First-principles data

As measured, unstrained NbCrN (P4/nmm) has a = 3.037, c = 7.391 Å (diffraction). Within r2SCAN meta-GGA, Z-phase NbCrN (under biaxial strain of -0.8% in the (100) plane) is found to have a cell length c of 7.300 Å, a theoretical density of 8.020 g/cm^3, an average distance from each atom to its closest neighbor of 2.071 Å, a minimum distance from N to its nearest neighbors of 2.034 Å, a maximum first-shell bond length around nitrogen of 2.301 Å and an out-of-plane strain ε$_{⊥}$ for the (100) orientation of 0.562 %.